Simulation summary

Calculations on Sr2SnO2SeS (Cm) (+0.5% biaxial strain in the (100) plane) with r2SCAN meta-GGA yield a static dielectric constant ε0 of 18.4.
With GGA-PBEsol, we obtain for Ti2Rh2AsP (P-4m2) (remark: doubtful) a static dielectric constant ε0 of 25.7.
With GGA-PBEsol, we obtain for Mg2Al3GaO8 (R-3m) a static dielectric constant ε0 of 8.8.
With N12, we obtain for rock-salt CaO (Fm-3m) a static dielectric constant ε0 of 16.3. Experimentally, it has a static permittivity of 12.01 (273 K, at 1 kHz and 10 kHz, capacitance).
Calculations on Ag2PbO2 (C2/c) (under biaxial strain of +2.4% in the (010) plane) with GGA-PBEsol (remark: doubtful) yield a static dielectric constant ε0 of 14.3.
With GGA-PBEsol, we obtain for beta-BeO (under uniaxial strain of +4.5% in the [100] direction, other dimensions fixed) a static dielectric constant ε0 of 7.4. Experiment gives unstrained BeO (P63mc) a static permittivity of 6.5 (ceramic, at 1 MHz).
With GGA-PBEsol, we obtain for Ba2LaSbO6 (R-3) a static dielectric constant ε0 of 24.0. In experiments on it, the static permittivity is 15.8 (polycrystal, resonant modes of a filled microwave cavity).
Calculations on ZnTiIrGa (F-43m) with GGA-PBEsol (remark: doubtful) yield a static dielectric constant ε0 of 53.5.
With r2SCAN meta-GGA, we obtain for Sr2LuPO6 (Fm-3m) (started as R-3) a static dielectric constant ε0 of 19.0.
Calculations on Cu2AlBSe4 (I-4) with GGA-PBEsol yield a static dielectric constant ε0 of 10.6.
With r2SCAN meta-GGA, we obtain for Ba2ZrTiN4 (I-4) a static dielectric constant ε0 of 19.6.
With GGA-PBEsol, we obtain for KLuSe2 (P-3m1) (under biaxial strain of +1% in the (10-10) plane) a static dielectric constant ε0 of 13.1.
Calculations on In2Te5 (I4/m) (-4.5% biaxial strain in the (001) plane) with r2SCAN meta-GGA yield a static dielectric constant ε0 of 22.5.
Calculations on Al5P2AsBi2 (C2) with r2SCAN meta-GGA yield a static dielectric constant ε0 of 12.3.
With GGA-PBEsol, we obtain for CdMgSSe (R3m) (-0.75% biaxial strain in the (0001) plane) (remark: doubtful) a static dielectric constant ε0 of 8.5.
With GGA-PBEsol, we obtain for Cs3RbSe2 (P-4m2) a static dielectric constant ε0 of 6.7.
Calculations on CuAgHgI4 (I-4) with r2SCAN+D3(BJ) (remark: doubtful) yield a static dielectric constant ε0 of 8.8.
With r2SCAN meta-GGA, we obtain for CaB2SiO6 (R-3) a static dielectric constant ε0 of 8.4.
Calculations on Ruddlesden-Popper Sr2TiO4 (I4/mmm) (sheared by +2.4% between the [110] and [001] axes) with r2SCAN+D3(BJ)-ATM yield a static dielectric constant ε0 of 53.4. Measurements on unstrained Sr2TiO4 (Ruddlesden-Popper n=1, I4/mmm) find a static permittivity of 37.4 (ceramic, 300 K, dielectric measurement).
With GGA-PBEsol, we obtain for Al2SiO5 (Cmcm) a static dielectric constant ε0 of 11.2. In the lab, Al2SiO5 (sillimanite, Pnma) shows a static permittivity of 11 (298 K).
Calculations on KBrCl2 (R-3m) (sheared by +3% between the [1-100] and [0001] axes) with GGA-PBEsol yield a static dielectric constant ε0 of 6.0.
Calculations on Ga2SSe2 (Cc) with GGA-PBEsol yield a static dielectric constant ε0 of 11.5.
Calculations on BaSr3Mg2As4 (Cm) with r2SCAN meta-GGA yield a static dielectric constant ε0 of 14.6.
Calculations on MgCdZn3SSe4 (Cm) with GGA-PBEsol yield a static dielectric constant ε0 of 9.6.
Calculations on BaLaNaS3 (Cmcm) with GGA-PBEsol yield a static dielectric constant ε0 of 19.2.
Calculations on LiCa2AgCl6 (R3) with r2SCAN meta-GGA yield a static dielectric constant ε0 of 8.3.
With GGA-PBEsol, we obtain for Sn2Pt2S7Te (Cm) (remark: doubtful) a static dielectric constant ε0 of 14.3.
Calculations on Li2CaMgBr4Cl2 (P1) with GGA-PBEsol yield a static dielectric constant ε0 of 8.8.
Calculations on CsH2N (Cm) (under biaxial strain of +2% in the (100) plane) with r2SCAN meta-GGA yield a static dielectric constant ε0 of 31.1.
With r2SCAN meta-GGA, we obtain for Y2Pd2O5 (P4_2/m) a static dielectric constant ε0 of 17.4.
With SOGGA11, we obtain for MgHgS2 (Pmc2_1) a static dielectric constant ε0 of 12.3.
Calculations on BaZnTe2O7 (Ama2) with GGA-PBEsol yield a static dielectric constant ε0 of 16.2.